DFT results

formula, symmetry, case, theory, result, experiment
monoclinic silver pyrosilicate, P2/c, -1.5% uniaxial deformation along [010], r2SCAN0, theoretical smallest direct gap 2.739 eV; median energy of the optical transitions 8.719 eV, -
elpasolite cesium sodium scandium chloride, -, under biaxial strain of -2% in the (001) plane, DD-r2SCANH, theoretical smallest direct gap 7.598 eV, -
monoclinic CuInW2O8, C2/c, -, HSE, theoretical smallest direct gap 1.666 eV, -
orthorhombic SnBrI, Pnma, -, DD-PBE0, theoretical smallest direct gap 3.201 eV, -
monoclinic Cd2TaN3, C2/m, +2.4% uniaxial deformation along [100], M05, theoretical smallest direct gap 2.954 eV, -
monoclinic AgHg2GaSe3S, Cm, -, evGW0@r2SCAN, theoretical smallest direct gap 0.469 eV, -
Mg4S2I3Br, Cm, on the lattice of Mg4Se2I3Br, GW (G₀W₀@r2SCAN), theoretical smallest direct gap 4.488 eV, -
Ge4SeTe3, Cm, -, r²SCAN, theoretical smallest direct gap 0.502 eV, -
rhombohedral cadmium metastannate, R-3c, under biaxial strain of +1% in the (0001) plane, DD-r2SCANH, theoretical smallest direct gap 2.910 eV; median energy of the optical transitions 10.32 eV, unstrained CdSnO3 (Pnma): optical gap = 3.0 eV (at an unstated temperature)
triclinic C6H6N4O2, P-1, under biaxial strain of +2% in the (100) plane, rVV10, theoretical smallest direct gap 2.406 eV, -
AuAlTiSe4, I-4, -, GGA-PBEsol, theoretical smallest direct gap 1.137 eV, -
trigonal Hg5MgS3Se3, P3m1, -, HSE, theoretical smallest direct gap 0.323 eV, -
InBiSb2S3Te3, Pm, -, mTASK, theoretical smallest direct gap 0.838 eV, -
monoclinic C16H10HgN4S4, C2, under biaxial strain of -2.4% in the (001) plane, HSE06+D3, theoretical smallest direct gap 3.485 eV, -
rhombohedral cesium hexafluorotantalate, R-3m, with the lattice vectors of RbTaF6, DD-r2SCANH, theoretical smallest direct gap 12.13 eV; median energy of the optical transitions 18.74 eV, -
rhombohedral BaSrScSbO6, R3, -, HSE, theoretical smallest direct gap 5.598 eV, -
Sc3Y2Ga2N7, R3m, -, HSE, theoretical smallest direct gap 2.107 eV, -
rhombohedral MgCd6S7, R3m, under biaxial strain of +0.75% in the (0001) plane, r²SCAN, theoretical smallest direct gap 1.752 eV, -
SrZrSe3, Pnma, +0.5% uniaxial strain along [001], HSE12s, theoretical smallest direct gap 0.861 eV, -
pyrochlore calcium pyrotantalate, -, -1% uniaxial deformation along [110], r²SCAN, theoretical smallest direct gap 2.692 eV, -
trigonal LaPtSbO6, P312, "-2.4% (10-10) biaxial strain, out-of-plane dimension fixed", HSE, "theoretical smallest direct gap 4.453 eV; energy relative to the unstrained cell 18.35 meV/atom; mean in-plane stress, positive in tension -8.825 GPa", -
CsBe4As3, P4/mmm, on the lattice of CsBe4P3, mBEEF, theoretical smallest direct gap 1.110 eV, -
orthorhombic dichlorodifluoromethane, Fdd2, at a pressure of 2 GPa, HSE06+D3, theoretical smallest direct gap 7.533 eV, -
CaPS3, R-3, -, B1WC, theoretical smallest direct gap 3.932 eV, -